{"formula": "NaNbO3", "sg": "R3c", "case": "(11-20) surface, 5.5 Å film", "xc": "DFT-r2SCAN", "electron affinity [eV]": 2.28}
{"formula": "AlKTe₂", "sg": "#140", "case": "silicon-on-aluminum substitution (SiAl), under -2% of biaxial strain in the (001) plane, 1 in 8", "xc": "PBE+D3", "remark": "doubtful: it includes the strain energy of another functional's geometry", "substitution energy E_sub [eV]": 1.96}
{"formula": "mercuric selenide (HgSe)", "sg": "#154", "case": "(10-10)-oriented surface, 12.4 Å film", "xc": "SCAN", "electron affinity [eV]": 4.43}
{"formula": "Al3GaP4", "sg": "P-43m", "xc": "GW (G0W0@PBE)", "calculated E_g [eV]": 2.21}
{"formula": "rutile-type iridium dioxide(110)", "case": "6.3 Å film", "xc": "DFT-PBE", "WF [eV]": 5.80}
{"formula": "Ge₂MoSi₂W(100)", "sg": "#12", "case": "8.0 Å film", "xc": "WC", "WF [eV]": 4.48}
{"formula": "scheelite-type zirconium germanate(001)", "case": "5.3 Å film", "xc": "HSE06@PBE", "calculated direct band gap [eV]": 5.793}
{"formula": "BaO₆SrTiZr", "sg": "#25", "xc": "DFT-PBEsol", "ΔE_f [eV/atom]": -3.31}
{"formula": "body-centered cubic niobium metal(110)", "case": "4.7 Å film", "xc": "DFT-PBEsol", "WF [eV]": 4.53, "measured": "work function = 4.63 eV ((110) face)"}
{"formula": "Hf4ZrTi2IrSi8", "sg": "Pm", "case": "Ni substituting for Si (site 8 of 8), 1 in 16", "xc": "optB88-vdW", "density of states within about 0.4 eV of the Fermi energy [states/eV per atom]": 0.443}
{"formula": "α-germanium monoselenide", "xc": "RPBE", "remark": "doubtful", "harmonic mean of the directional hole effective masses [mₑ]": 0.324}
{"formula": "AuCuTi₂", "sg": "#99", "xc": "DFT-PBEsol", "length of lattice vector a [angstrom]": 3.191, "cell parameter along the c axis [angstrom]": 5.929, "density [g/cm3]": 9.798, "nearest-neighbor distance averaged over all atoms [angstrom]": 2.658, "minimum nearest-neighbour distance [angstrom]": 2.615}
{"formula": "PdSn₄", "case": "film, in (110) orientation,, about 8 Å thick, with Pb for the outermost Sn", "xc": "DFT-r2SCAN", "calculated E_g [eV]": 0.00}
{"formula": "SrZrO3", "sg": "Pnma", "case": "(001) surface, 5.8 Å film", "xc": "DFT-PBEsol", "electron affinity [eV]": 1.98}
{"formula": "Ge₅Si", "sg": "#8", "case": "neutral antisite germanium on the silicon sublattice (GeSi), under +1.5% of biaxial strain in the (11-20) plane ({110} on the underlying cubic axes), 24-atom cell, Ge-rich", "xc": "DFT-PBEsol", "formation enthalpy [eV]": 0.09}
{"formula": "Ge₂HfN₄", "sg": "#9", "case": "carbon-on-nitrogen substitution (CN) (site 4 of 4), 1 in 16", "xc": "DFT-HSE06", "remark": "doubtful", "calculated largest E_g near the Fermi energy [eV]": 1.460}